DFT results

Measurements on unstrained LaFeO3 (Pnma) find an ordered moment of 4.6 μB (for Fe). Within r²SCAN, rhombohedral LaFeO3 [R-3c] ((0001)-plane biaxial strain: +1.2%) is found to have an average DOS within approximately ±0.2 eV of the Fermi level of 0.134 states/eV per atom, a degree of spin polarisation around EF of -15.55 %, a largest on-site spin moment of 4.066 μB, a ΔE vs. the undeformed cell of 3.696 meV/atom and an average in-plane stress (σxx + σyy)/2 (tensile > 0) of 4.161 GPa.
L12 Pt3Ag (-0.8% [001] uniaxial strain) was studied in HSE06 (remark: without LO-TO splitting), where its highest Γ-point phonon frequency equals 204 1/cm.
Within PBEsol, Au3CoNi2O6 [C2/m] (remark: not the ground state) is found to have a net spin moment of 0.15 μ_B/atom.
orthorhombic CsPtH2 [Cmcm] (using the FrPtH2 cell parameters) was studied in HSEsol (remark: doubtful: the k-mesh, or the interpolation on it, may be too coarse), where its average DOS within approximately ±0.2 eV of the Fermi level equals 0.170 states/eV per atom.
monoclinic Ta4Mo [C2/m] was studied in r²SCAN, where its average DOS within approximately ±0.2 eV of the Fermi level equals 1.009 states/eV per atom, its directionally averaged bare plasma frequency equals 6.318 eV and its mean ρ0 × λ over crystal directions equals 6.977 10⁻¹⁶ Ω m².
trigonal Ga3Al3P2Sb4 [P3m1] (+1.5% [11-20] uniaxial strain) was studied in PBEsol (remark: without LO-TO splitting), where its highest Γ-point phonon frequency equals 412 1/cm.
Within HISS, hexagonal CsLaS2 [P63/mmc] (using the CsTbS2 cell parameters) is found to have a calculated band gap of 3.51 eV.
Within LDA, tetragonal CoMn [P4/mmm] is found to have an average DOS within approximately ±0.4 eV of the Fermi level of 1.781 states/eV per atom, a degree of spin polarisation around EF of -12.50 % and a largest on-site spin moment of 2.141 μB.
rhombohedral Nb2Ti3Ir [R-3m] was studied in PBEsol, where its minimum optical phonon frequency ω_min at the Γ point (imaginary modes negative) equals 85.19 1/cm.
Within HSE06, orthorhombic MgCu [Cmcm] (using the MgZn cell parameters) is found to have an average DOS within approximately ±0.2 eV of the Fermi level of 0.293 states/eV per atom and a mean magnitude of the group velocity on the Fermi surface of 10.93 10⁵ m/s.
hexagonal Ba2SrCl6 [P-62m] (under +4.5% shear between [1-100] and [0001]) was studied in EV93, where its calculated lowest direct band-gap energy E_dir equals 5.008 eV.
rhombohedral Sr2NaO2Br [R-3m] was studied in SevenNet-l3i5 (machine-learned potential), where its enthalpy of formation equals -2.18 eV atom⁻¹.
LaAu3Cu2 [P6/mmm] was studied in r²SCAN, where its average DOS within approximately ±0.2 eV of the Fermi level equals 0.636 states/eV per atom, its directionally averaged bare plasma frequency equals 5.377 eV, its intraband plasma energy for polarisation parallel to the basal plane equals 4.496 eV, its Drude plasma energy ħω_p along the c axis equals 6.805 eV, its mean ρ0 × λ over crystal directions equals 10.48 10⁻¹⁶ Ω m² and its in-plane ρλ product equals 13.60 10⁻¹⁶ Ω m².
Within HSE06+D3(BJ), monoclinic NbOClBr2 [C2] (-2.4% [100] uniaxial strain) is found to have a calculated band gap of 3.18 eV.
Within LAK, t-LaVO4 (remark: doubtful: it includes the strain energy of another functional's geometry) is found to have an enthalpy of formation of -3.39 eV atom⁻¹.
orthorhombic B3PAsSb [Imm2] was studied in PBEsol (remark: without LO-TO splitting), where its highest Γ-point phonon frequency equals 722 1/cm.
Within PET-OMat-S (machine-learned potential), monoclinic AgSbS [C2/m] (remark: without LO-TO splitting) is found to have a highest Γ-point phonon frequency of 284 1/cm.
Within BEEF-vdW, orthorhombic LiInMn2Sn2 [Imma] is found to have a mean atomic volume of 21.3 Å3/atom.
tetragonal CHN [I4mm] (under 6 GPa pressure) was studied in LDA, where its calculated band gap equals 4.83 eV.
Experiment gives unstrained Fe3Si (Fm-3m) an ordered moment of 1.2 μB (for Fe). Within LDA (VWN), cubic Fe3Si [Fm-3m] (-0.8% [001] uniaxial strain) is found to have an average DOS within approximately ±0.2 eV of the Fermi level of 0.922 states/eV per atom, a mean magnitude of the group velocity on the Fermi surface of 2.152 10⁵ m/s, a degree of spin polarisation around EF of 2.41 % and a largest on-site spin moment of 2.491 μB.
trigonal Al4AsSb3 [P3m1] was studied in PBEsol, where its bulk modulus equals 57 GPa.
Zr2B [R-3m] was studied in PBEsol, where its enthalpy of formation equals -0.52 eV atom⁻¹.
tetragonal Be2SnSiAs4 [I-4] ((110)-plane biaxial strain: +1.6%) was studied in vdW-DF-cx, where its calculated band gap equals 0.49 eV.
Within LDA, cubic NiV [Pm-3m] (remark: doubtful) is found to have an enthalpy of formation of 0.04 eV atom⁻¹.